Simulation summary

Compound; Symmetry; Case; lab value; Theory; Remark; Result
Ir2Ta5B12; R3m, #160; -; -; PBE; -; "D_calc 12.66 g cm⁻³; energy relative to competing phases 23 meV per atom; cohesive energy E_c 7.40 eV per atom; D(E_F) 0.26 per eV per atom"
Fe5Sn; F-43m; -; -; r2SCAN; -; "D_calc 8.27 g cm⁻³; energy relative to competing phases 139 meV per atom; cohesive energy E_c 4.29 eV per atom; D(E_F) 0.50 per eV per atom"
Sr2MnZrO6; R-3; -; -; r2SCAN; -; magnetization M 0.00 Bohr magnetons per atom
barium telluride (BaTe); P63/mmc, #194; -; BaTe (Fm-3m): density = 5.13 g/cm³ (298 K), cohesive energy = 707 kJ/mol (heats of formation); PBE; -; "D_calc 4.95 g cm⁻³; energy relative to competing phases 38 meV per atom; cohesive energy E_c 3.93 eV per atom"
Cr3TeIBr6; P3m1, #156; -; -; r²SCAN+rVV10; -; formation energy per atom -0.92 eV per atom
Mn3Y4I; I4/mmm, #139; -; -; PBE; -; formation energy per atom 0.16 eV per atom
zinc(II) hydroxide (Zn(OH)2); Pmn21, #31; -; Zn(OH)2 (P212121): volume = 10.72 Å³/atom (298 K, diffraction); r²SCAN+rVV10; -; mean atomic volume 8.5 Å^3/atom
OsKO3; Fd-3m, #227; -; -; a test of r²SCAN+rVV10's magnetic order (no splitting calculated); -; HSE06-calculated average altermagnetic (AM) splitting of opposite-spin bands 0.000 eV
PtPrH5; Pmc21, #26; -; -; r2SCAN; 4f moments left out; magnetization M 0.00 Bohr magnetons per atom
WFeCo4Ga2; I41/amd; -; -; r2SCAN; -; mean atomic volume 12.1 Å^3/atom
aluminium tantalate (AlTaO4); C2/m, #12; -; AlTaO4 (alumotantite, Pbcn): density = 7.47 g/cm³; PBE; -; "D_calc 6.23 g cm⁻³; energy relative to competing phases -30 meV per atom; cohesive energy E_c 6.94 eV per atom"
ZnNi4Ce; P-6m2, #187; -; -; r2SCAN; -; mean atomic volume 14.0 Å^3/atom
full-Heusler TiRu2Si; -; -; -; r²SCAN+rVV10; -; magnetization M 0.00 Bohr magnetons per atom
Hg4CsCl5; Immm, #71; -; -; r²SCAN+rVV10; -; formation energy per atom -1.00 eV per atom
GeW3O8; P3m1, #156; -; -; r2SCAN; -; bulk modulus K 226 GPa
IrSiS; Pc, #7; -; -; r²SCAN+rVV10; -; magnetization M 0.00 Bohr magnetons per atom
LiBa4Bi3O12; Im-3m; -; -; HSE06; -; theoretical electronic band gap 2.09 eV
CrNaTe2; R-3m, #166; -; -; r2SCAN; -; formation energy per atom -0.75 eV per atom
Rb2LuInBr6; P1; -; -; HSE06; -; theoretical smallest direct gap 3.97 eV
Ag3F2; C2/m; -; -; r2SCAN; -; mean atomic volume 16.1 Å^3/atom
Cu4SiAs2P6; P-1; -; -; a learned potential, Reuss's bound at 300 K, on a structure that the potential relaxed and DFT didn't; -; K_R (300 K, MLIP) 86.7 GPa
PdMgSi; P4/nmm, #129; -; -; r2SCAN; -; magnetization M 0.00 Bohr magnetons per atom
KB3CN2; Amm2, #38; -; -; r2SCAN; -; mean atomic volume 13.0 Å^3/atom
Mn4NiNa2Cl13; P-1, #2; -; -; r²SCAN+U; -; formation energy per atom -1.54 eV per atom
WTeO5; P21; -; -; HSE06; -; theoretical electronic band gap 3.59 eV
Mn2FeSbO6; R3; -; Mn2FeSbO6 (ilmenite-type, Fe/Sb disordered, R-3): saturation moment per atom = 0.435 μB (ceramic, 10 K, SQUID magnetometry); r2SCAN; -; magnetization M 0.50 Bohr magnetons per atom
La5TlSe8; I-4, #82; -; La5TlSe8 (Th3P4 type, I-43d): density = 6.64 g/cm³ (X-ray); r²SCAN+rVV10; -; "D_calc 6.69 g cm⁻³; energy relative to competing phases -10 meV per atom; cohesive energy E_c 5.39 eV per atom"
K2NiF4-type barium orthoplumbate; -; -; density = 7.34 g/cm³ (tetragonal); r2SCAN; -; "D_calc 7.29 g cm⁻³; energy relative to competing phases -23 meV per atom; cohesive energy E_c 4.82 eV per atom"
B-type neodymia; C2/m, #12; -; -; PBEsol; -; ΔE(f → empty bands) in the Hubbard-I limit 5.9 eV
Co2ScYGe4; Pmma, #51; -; -; r2SCAN; -; magnetization M 0.00 Bohr magnetons per atom
ReIrO6; R-3, #148; -; -; r2SCAN; -; mean atomic volume 12.0 Å^3/atom
Tl4CsBrF4; Cmmm, #65; gap: HSE06, wavelength: 589, thickness: 500; -; r²SCAN+rVV10 with independent particles and HSE06's gap; -; electronic contribution to the relative permittivity at the independent-particle level 3.93